{"formula": "TiSe2", "sg": "R-3m, no. 166", "case": "(0001) plane strained biaxially by +2.4%, remaining dimensions unchanged", "xc": "HSE06+D3(BJ)", "remark": "doubtful", "theoretical minimum direct energy gap [eV]": 0.779, "lab value": "TiSe2 (P-3c1): band gap = 0.15 eV (film, 1 layer, 10 K, ARPES)"}
{"formula": "Tl4SiGeS10", "sg": "P1", "xc": "r²SCAN-L", "theoretical minimum direct energy gap [eV]": 1.268}
{"formula": "SnS2", "sg": "Fd-3m, no. 227", "case": "under 2 GPa", "xc": "hybrid DFT (HSE06)", "theoretical minimum direct energy gap [eV]": 2.246, "hole effective mass (harmonic mean over directions) [m0]": 0.752, "lab value": "SnS2 (P-3m1) at ambient pressure: smallest direct gap = 2.88 eV (optical measurement)"}
{"formula": "AuCd2InSe4", "sg": "I-42m, no. 121", "xc": "hybrid DFT (HSE06)", "theoretical minimum direct energy gap [eV]": 0.623}
{"formula": "CsRbZn2SbP", "sg": "P-3m1", "xc": "HSEsol", "theoretical minimum direct energy gap [eV]": 0.427}
{"formula": "C6H8N2Se2", "sg": "P21/c, no. 14", "xc": "HISS", "remark": "doubtful: the k-mesh, or the interpolation on it, may be too coarse", "theoretical minimum direct energy gap [eV]": 0.508, "hole effective mass (harmonic mean over directions) [m0]": 2.645}
{"formula": "CCl3F3Si", "sg": "C2/m, no. 12", "case": "under 1.5 GPa", "xc": "HSE06+D3", "theoretical minimum direct energy gap [eV]": 7.810}
{"formula": "SrLaZnNbO6", "sg": "P1", "xc": "hybrid DFT (HSE06)", "theoretical minimum direct energy gap [eV]": 5.025}